| compound | symmetry | case | experiment | theory | remark | result |
|---|---|---|---|---|---|---|
| Tl | P63/mmc | - | shear modulus 2.7 GPa, Young's modulus 8.1 GPa (hexagonal), C11 40.8 GPa (hexagonal, single crystal, 298 K, adiabatic), C12 36.6 GPa (hexagonal, single crystal, 298 K) | revPBE+D3(BJ) | - | DOS near E_F (about ±0.2 eV) 0.437 states/eV per atom; average band velocity magnitude at E_F 11.01 10⁵ m/s; isotropic shear modulus μ (Hill approximation) 7.46 GPa; Young's modulus E in the Hill approximation 20.74 GPa; elastic stiffness constant C11 35.80 GPa; elastic stiffness constant C12 28.14 GPa |
| InPO3 | No. 160 | - | - | PBE+D2 | doubtful: it includes the strain energy of another functional's geometry | E_f -1.52 eV per atom |
| Fe2As | No. 129 | non-spin-polarized | Fe2As (Cu2Sb type, P4/nmm): a = 3.63, c = 5.97 Å | DFT (PBEsol) | - | lattice parameter a 3.528 angstrom; c-axis lattice parameter 5.677 angstrom; density ρ 8.773 g/cm3; average nearest-neighbour interatomic distance 2.296 angstrom |
| Hf2S2SeTe | No. 156 | - | - | DFT-LDA | doubtful: it includes the strain energy of another functional's geometry | E_f -1.20 eV per atom |
| PdCoRuSi6 | No. 107 | - | - | DFT (PBEsol) | - | calculated electronic band gap 0.00 eV |
| KCsClI | No. 160 | applied [1-100]–[0001] shear of +3.38% | - | DFT (PBE) | - | average nearest-neighbour interatomic distance 3.383 angstrom; shortest K–X distance (X in the first shell) 3.269 angstrom; largest K–ligand distance in the first coordination shell 3.584 angstrom |
| MnTlNaO2 | No. 14 | - | - | r2SCAN meta-GGA | - | net magnetization 0.00 Bohr magnetons per atom |
| Zr2PbSrO6 | No. 25 | pressure: 7.5 GPa | - | DFT (PBE) | - | lattice parameter a 4.098 angstrom; length of lattice vector b 8.222 angstrom; c-axis lattice parameter 4.174 angstrom; density ρ 6.770 g/cm3; average nearest-neighbour interatomic distance 2.145 angstrom; shortest Sr–X distance (X in the first shell) 2.697 angstrom |
| wurtzite GaP | P63mc | - | GaP (P63mc): band gap 2.19 eV (nanostructure, film, 10 K, photoluminescence excitation) | PBE0@PBE | - | calculated minimum direct band gap 2.702 eV |
| cubic PbTiO3 | Pm-3m | - | PbTiO3 (tetragonal, P4mm): highest zone-centre phonon 794 cm⁻¹ (single crystal, A1(LO3) mode, Raman) | PET-OMAD-S+D3(BJ) (machine-learned potential) | without LO-TO splitting | highest-frequency Γ mode without LO–TO splitting 488 cm-1 |
| Ti2SrCaO6 | No. 38 | under biaxial strain of -1% in the (001) plane | - | DFT (PBE) | - | m_e* 0.64 m₀ |
| Sn2PbSe3 | No. 164 | - | - | r2SCAN meta-GGA | - | average volume per atom 28.0 A^3/atom |
| Zn4SSeTe2 | No. 6 | - | - | PBE+D3 | - | directionally averaged hole effective mass (harmonic mean) 0.183 m₀ |
| Zn2CdTe3 | No. 156 | under uniaxial strain of -1% in the [1-100] direction | - | bond-order (force field) | - | average volume per atom 29.4 A^3/atom |
| Al4CuRh | No. 97 | +2% strain along [110], no Poisson relaxation | - | AM05 | - | DOS near E_F (about ±0.2 eV) 0.383 states/eV per atom; ΔE vs. the undeformed cell 3.459 meV per atom; uniaxial stress (tension positive) 3.844 GPa |
| AlPtBa | No. 187 | - | - | PET-MAD-S 1.6 (machine-learned potential) | - | average volume per atom 27.2 A^3/atom |
| Al7Ru2Nb3 | No. 69 | under biaxial strain of -1% in the (100) plane | - | DFT (PBEsol) | - | DOS near E_F (about ±0.4 eV) 0.690 states/eV per atom; ΔE vs. the undeformed cell 3.149 meV per atom; average in-plane normal stress (+ tensile, − compressive) -3.094 GPa |
| VSbO2Se2 | No. 65 | - | - | DFT (PBEsol) | - | E_f -0.99 eV per atom |
| R8 Si | - | - | - | r2SCAN meta-GGA | - | energy relative to the diamond cubic phase 195.3 meV per atom |
| ReW3 | No. 71 | under uniaxial strain of +0.8% in the [010] direction | - | r2SCAN meta-GGA | - | DOS near E_F (about ±0.2 eV) 0.586 states/eV per atom; average band velocity magnitude at E_F 6.460 10⁵ m/s; ΔE vs. the undeformed cell 1.331 meV per atom; uniaxial stress (tension positive) 3.422 GPa |
| Tl3Ga3Se5Te | Cm | - | - | HSEsol | - | calculated minimum direct band gap 0.486 eV |
| AlB2N3 | Cmcm | - | - | r2SCAN+rVV10 | - | average volume per atom 9.3 A^3/atom |
| CuIr | No. 187 | - | - | DFT (PBEsol) | - | elastic Debye temperature θ_D 348.5 K |
| LuZrPtAu3 | Cm | at 16 GPa | - | DFT (PBE) | - | lattice parameter a 9.312 angstrom; length of lattice vector b 3.471 angstrom; c-axis lattice parameter 7.011 angstrom; density ρ 16.61 g/cm3; average nearest-neighbour interatomic distance 2.805 angstrom; shortest Pt–X distance (X in the first shell) 2.740 angstrom |
| InAg5Eu | No. 62 | - | - | PBE+U | - | E_f -0.20 eV per atom |
| Al4S3Se3 | No. 10 | +1.5% strain along [100], no Poisson relaxation | - | MACE-MPA-0+D3(BJ) (machine-learned potential) | - | ΔE vs. the undeformed cell 1.865 meV per atom; uniaxial stress (tension positive) 1.975 GPa |
| GeSi3 | No. 5 | under biaxial strain of -3% in the (001) plane | - | MACE-MPA-0 (machine-learned potential) | - | ΔE vs. the undeformed cell 14.74 meV per atom; average in-plane normal stress (+ tensile, − compressive) -3.589 GPa |
| half-Heusler FeNbSb | - | - | - | BLYP | - | average volume per atom 18.4 A^3/atom |
| PdCo | No. 166 | under uniaxial strain of +2% in the [0001] direction | - | PET-OMat-S (machine-learned potential) | - | ΔE vs. the undeformed cell 4.292 meV per atom; uniaxial stress (tension positive) 5.069 GPa |
| spinel Co3O4 | - | under biaxial strain of -2.25% in the (111) plane | unstrained Co3O4 (Fd-3m): volume 9.37 Å³/atom (diffraction) | SevenNet-l3i5 (machine-learned potential) | not the ground state | average volume per atom 9.5 A^3/atom |
| Si2CO2 | No. 119 | - | - | PBE+D3(BJ) | - | bulk elastic modulus 74 GPa |
| SnGeO4 | No. 47 | - | - | DFT (PBE) | - | lattice parameter a 3.085 angstrom; length of lattice vector b 6.595 angstrom; c-axis lattice parameter 6.642 angstrom; density ρ 6.274 g/cm3; average nearest-neighbour interatomic distance 1.976 angstrom |